{"compound": "NbVN2", "space_group": "P-6m2, no. 187", "method": "GGA-PBEsol", "formation energy [eV/atom]": -1.2}
{"compound": "NaNCO", "space_group": "R3m, no. 160", "method": "GGA-PBEsol", "formation energy [eV/atom]": -1.0, "measured": "formation enthalpy = -405 kJ/mol, or -1.05 eV/atom (298.15 K, critically evaluated thermochemical data)"}
{"compound": "WGeSi", "space_group": "Fdd2, no. 43", "method": "PET-OMat-S (machine-learned potential)", "formation energy [eV/atom]": 0.0}
{"compound": "zinc-blende BP", "method": "GGA-PBEsol", "formation energy [eV/atom]": -0.4, "measured": "formation enthalpy = -27.6 kcal/mol, or -0.598 eV/atom (cubic, 298 K)"}
{"compound": "antiperovskite La3AlN", "space_group": "Pm-3m, no. 221", "method": "MACE-MPA-0 (machine-learned potential)", "formation energy [eV/atom]": -0.8}
{"compound": "HfNbC", "space_group": "R3m, no. 160", "method": "r²SCAN+SOC", "remark": "doubtful: it includes the strain energy of another functional's geometry", "formation energy [eV/atom]": -0.7}
{"compound": "LiAsO3", "space_group": "R-3c, no. 167", "method": "GGA-PBE", "remark": "doubtful: it includes the strain energy of another functional's geometry", "formation energy [eV/atom]": -1.3}
{"compound": "CsCl-type OsSi", "method": "MS2", "formation energy [eV/atom]": -0.3, "measured": "OsSi (P213): formation enthalpy = -65.2 kJ/mol (298 K)"}
{"compound": "ZrW3Al2C2", "space_group": "P3m1", "method": "r²SCAN", "formation energy [eV/atom]": -0.2}
{"compound": "tetragonal rutile SnO2", "system": "initial symmetry Pnnm", "method": "MACE-MPA-0 (machine-learned potential)", "formation energy [eV/atom]": -1.8, "measured": "formation enthalpy = -580.7 kJ/mol (tetragonal, 298 K)"}
{"compound": "GaBP2", "space_group": "P3m1", "method": "GGA-PBEsol", "formation energy [eV/atom]": -0.1}
{"compound": "Nb6SnSb", "space_group": "Pm-3, no. 200", "method": "PET-OMAD-S (machine-learned potential)", "formation energy [eV/atom]": -0.3}
{"compound": "Ti2HfC3", "space_group": "I4/mmm", "method": "GGA-PBEsol", "formation energy [eV/atom]": -0.9}
{"compound": "YRh3Al", "space_group": "Pm-3m", "method": "GGA-PBEsol", "formation energy [eV/atom]": -0.3}
{"compound": "ordered Ti0.5Zr0.5C", "space_group": "I4_1/amd, no. 141", "method": "r²SCAN", "formation energy [eV/atom]": -1.0}
{"compound": "Rb2PtGe2", "space_group": "P-3m1, no. 164", "method": "SevenNet-l3i5+D3(BJ) (machine-learned potential)", "formation energy [eV/atom]": 0.1}